Calculated properties

CsNpAgS₃ (Cmcm), +2.4% equibiaxial strain in (001) by r²SCAN -> largest atomic spin magnetic moment 3.181 μB
BaPt₃Cu₂ (P6/mmm), under uniaxial strain of +2.4% in the [0001] direction by r²SCAN -> a-axis lattice constant 5.481 Å, length of lattice vector c 4.203 Å, ρ 12.90 g/cm³, average nearest-neighbour interatomic distance 2.719 Å, distance from barium to the closest atom in its first coordination shell 3.164 Å, distance from barium to the furthest atom in its first coordination sphere 3.453 Å
TaW₅Mo (Fmm2), -1.5% equibiaxial strain in (001) by HSE -> calculated bandgap 0.00 eV
Pb₅STe₂Se₂ (Imm2), under uniaxial strain of +0.5% in the [010] direction by HSE -> distance from lead to the furthest atom in its first coordination sphere 3.237 Å
Sc₅SeS₄ (Immm), under uniaxial strain of -1% in the [100] direction by r²SCAN -> electronic density of states near the Fermi level (within about 0.2 eV) 0.544 states/eV per atom, energy difference ΔE with respect to the unstrained lattice 0.666 meV per atom, uniaxial stress (tension positive) -1.131 GPa
LaCuO3 (R-3c), +0.5% biaxial strain in the (0001) plane by r²SCAN -> average volume per atom 11.5 Å3/atom; vs expt.: unstrained LaCuO3 (R-3c): volume = 11.54 Å³/atom (diffraction)
InSnBi (I4mm) by r²SCAN -> electronic density of states near the Fermi level (within about 0.2 eV) 0.511 states/eV per atom, mean Fermi velocity ⟨v_F⟩ 10.63 10⁵ m/s
Mg₂ZnHgSe₄ (Cm), under uniaxial strain of -1% in the [100] direction by r²SCAN -> energy difference ΔE with respect to the unstrained lattice 0.582 meV per atom, uniaxial stress (tension positive) -0.668 GPa
Fe7Sn (I4/mmm), -3% uniaxial strain along [001] by PET-OMat-S (machine-learned potential) -> average volume per atom 12.6 Å3/atom
ZrHfS₃Se (Cm) by rev-vdW-DF2 (remark: doubtful) -> electron band mass 0.56 m_e
NaCrS₂ (P-3m1), keeping the NaRhS₂ lattice by PET-OMat-S (machine-learned potential) -> Voigt–Reuss–Hill shear modulus 36.78 GPa, polycrystalline Young's modulus (Hill) 91.77 GPa, C11 120.6 GPa, C12 33.20 GPa, C13 32.97 GPa, C33 106.8 GPa
LaMn2 (Fd-3m) by HISS (remark: not the ground state; doubtful) -> Voigt–Reuss–Hill shear modulus 17.65 GPa, polycrystalline Young's modulus (Hill) 46.35 GPa, C11 56.78 GPa, C12 33.60 GPa, C44 23.40 GPa, Poisson's ratio (Hill) 0.313
orthorhombic-I ZrO₂ (Pbca), shear strain of +1.5% between the [010] and [001] directions by r²SCAN -> reciprocal of the direction-averaged inverse hole effective mass 2.186 m_e, energy difference ΔE with respect to the unstrained lattice 1.018 meV per atom, τ 1.914 GPa
Ru₃Co (Imm2) by LDA (remark: doubtful: it includes the strain energy of another functional's geometry) -> heat of formation 0.10 eV/atom
Ba2CdH6 (I4/mmm) by TPSSh -> calculated direct band gap 3.436 eV
Zn₇CuO₈ (P4/mmm), +2% equibiaxial strain in (110) by WC -> net magnetic moment μ 0.03 Bohr magnetons per atom
μ-Nb₆Co₇ (R-3m) by GGA-PBEsol -> electronic density of states near the Fermi level (within about 0.4 eV) 1.264 states/eV per atom, spin polarization P close to the Fermi level -2.24 %, largest atomic spin magnetic moment 0.600 μB
TiNiAl6 (C2/m), C2/m order with 83% unlike pairs by HSE12s -> electronic density of states near the Fermi level (within about 0.4 eV) 0.312 states/eV per atom
BaPtTeO₆ (P312) by MACE-MPA-0 (machine-learned potential) -> lowest zone-center optical phonon frequency (negative if imaginary) 85.93 cm-1
CaCr2S4 (P2/m), spins up-up-down by rev-vdW-DF2+U+SOC -> largest atomic spin magnetic moment 3.222 μB, largest magnitude of the atomic orbital moment μ_L 0.023 μB, ΔE relative to the FM-initialised state -0.436 meV per Cr atom
CaHF (Pmmn) by r²SCAN -> reciprocal of the direction-averaged inverse hole effective mass 0.837 m_e, median optical transition energy 9.647 eV
Mg₂NaAlSe₄ (I-42m) by EV93 (remark: doubtful) -> reciprocal of the direction-averaged inverse hole effective mass 0.689 m_e
Ce₂CoGe (P2₁/m) by GGA-PBEsol -> electronic density of states near the Fermi level (within about 0.2 eV) 1.753 states/eV per atom
Cs2RbCrF6 (Fm-3m) by GGA-PBEsol -> average volume per atom 19.0 Å3/atom
Cs₂PbF₆ (Fm-3m) by r²SCAN -> electron band mass 1.14 m_e
D019 Ni₃In, +4.5% equibiaxial strain in (0001) by AM05 -> electronic density of states near the Fermi level (within about 0.2 eV) 1.129 states/eV per atom, spin polarization P close to the Fermi level -22.41 %, largest atomic spin magnetic moment 0.123 μB
Nb₇Ni (R-3m), under uniaxial strain of +1% in the [11-20] direction by r²SCAN -> electronic density of states near the Fermi level (within about 0.4 eV) 0.940 states/eV per atom, energy difference ΔE with respect to the unstrained lattice 0.669 meV per atom, uniaxial stress (tension positive) 1.323 GPa
cubic BaTiO₃ (Pm-3m), shear strain of +3% between the [001] and [110] directions by GW (G₀W₀@PBE) -> calculated direct band gap 3.016 eV; vs expt.: unstrained BaTiO3 (Pm-3m): band gap = 3.41 eV (thermal gap from high-temperature equilibrium conductivity (above 600 C), conductivity minimum vs PO2)
PdNi6Sn4 (P3m1) by MACE-MPA-0 (machine-learned potential) -> average volume per atom 15.3 Å3/atom
CdSe (R3m) by r²SCAN -> Voigt–Reuss–Hill shear modulus 15.07 GPa, polycrystalline Young's modulus (Hill) 41.22 GPa, C11 73.69 GPa, C12 44.10 GPa, C13 37.45 GPa; vs expt.: CdSe (P63mc): shear modulus = 15 GPa (polycrystal, 298 K), Young's modulus = 50 GPa
Li₂CdSiTe₄ (P1) by SevenNet-0 (machine-learned potential) -> Voigt–Reuss–Hill shear modulus 6.98 GPa, polycrystalline Young's modulus (Hill) 17.95 GPa, Poisson's ratio (Hill) 0.286, isotropic aggregate V_P 2.268 km s⁻¹, transverse wave speed c_T in a polycrystalline solid 1.241 km s⁻¹, Debye temperature from elastic constants 131.9 K
Ga₃AlPSb₃ (R3m) by PET-OMAD-S (machine-learned potential) -> bulk modulus 53 GPa